Simulation summary

rocksalt indium(III) arsenide
functional: PBEsol
volume: 22 Å³ per atom
expt.: InAs (F-43m): volume 27.79 Å³/atom (diffraction)

TiBiFeRuO6 (space group R3)
functional: r²SCAN
remark: doubtful: it includes the strain energy of another functional's geometry
energy of mixing from TiBiRu2O6 and TiBiFe2O6 in the R3 structure: -11.07 meV/atom

Be₄ReGa (space group F-43m, #216), Ge_Ga defect, 1 in 8
functional: PBEsol
lattice constant a: 6.170 Å
mean distance from the doped site to its 16 nearest neighbours: 2.589 Å
change in volume per atom: -0.038 %

Ag2Al5 (space group R-3m), Cd substituting for Al (site 1 of 3), 20% Cd
functional: PBE
density of states within about 0.4 eV of the Fermi level: 0.333 states/eV per atom

wurtzite magnesium telluride (11-20) surface (space group P6₃mc, #186), 11.4 Å film
functional: LDA
electron affinity: 3.3 eV

Fe₄Co₂NiPd (space group Pmma, #51)
functional: PBEsol
density: 9.207 g/cm³
mean distance to the nearest neighbour: 2.485 Å
lattice constant a: 5.100 Å
lattice constant b: 3.515 Å
lattice constant c: 10.19 Å
mean distance from Ni to its 12 nearest neighbours: 2.517 Å

CoCuAl₂ (110) surface (space group Cmme, #67), 8.5 Å film
functional: EAM (force field)
surface energy: 1.3 J/m²

SiGe (space group R-3m, #166), O_Ge defect, 1 in 14
functional: revPBE
calculated widest gap near the Fermi level: 0.396 eV
calculated gap between filled and empty levels: 0.396 eV
expt.: Si0.5Ge0.5 (alloy, amorphous): optical gap 1.45 eV (film, hydrogenated a-Si,Ge:H, about 50 at.% Ge, glow discharge, Tauc plot)